Computed values

- α-quartz-type gallium(III) arsenate [P3121]: SevenNet-0+D3(BJ) (machine-learned potential) volume 13.8 Å³ per atom; vs experiment: volume = 13.63 Å³/atom (293 K, diffraction)
- NaSb [P21/c]: DFT (PBE) lattice constant a 6.795 Å, lattice constant b 6.408 Å, lattice constant c 12.55 Å, density 3.957 g/cm³, mean distance to the nearest neighbour 3.075 Å, β of the conventional cell 117.2 °; vs experiment: a = 6.8, b = 6.34, c = 12.48 Å (experimental cell quoted from Crystal Structures 1, on the paper's own axes), density = 4.03 g/cm³ (X-ray)
- ordered Ge0.75Si1.25C [P3m1], pressurized to 3 GPa: DFT (PBE) (remark: doubtful: the k-mesh, or the interpolation on it, may be too coarse) change in volume -3.059 %
- ordered Hf0.75Zr0.25O2 [Pmm2], constrained to the Hf3GeO8 lattice: HSE06@PBE calculated smallest direct gap 6.466 eV
- B1 tantalum(IV) carbide: LAK volume 11.3 Å³ per atom; vs experiment: volume = 11.04 Å³/atom (diffraction)
- CeRu2Si2 [I4/mmm], -3% uniaxial strain along [100]: DFT (PBE) magnetic moment 0.07 μB per atom
- ordered GeSe0.5Te0.5, 2D form, uniaxial strain εyy = +1%, y in-plane and ⊥ shortest lattice vector: rev-vdW-DF2 ionization energy 4.47 eV
- Sn4S3Se2Te3 [Pm], uniaxial strain ε = -3.6% along [010]: vdW-DF2 density of states within about 0.4 eV of the Fermi level 0.339 states/eV per atom
- rock-salt NaBr [Fm-3m]: GW (G₀W₀@LDA) calculated smallest direct gap 6.519 eV; vs experiment: band gap = 7.7 eV (single crystal)
- WC [F-43m]: r2SCAN meta-GGA volume 12.8 Å³ per atom; vs experiment: WC (P-6m2): volume = 10.32 Å³/atom (diffraction)
- Mn2BiBr [P3m1], constrained to the Mn2BiCl lattice: r2SCAN meta-GGA magnetic moment 0.00 μB per atom
- YLaAl2O6 [P-3m1]: DFT (PBEsol) (remark: without LO-TO splitting) highest zone-center phonon 874 cm⁻¹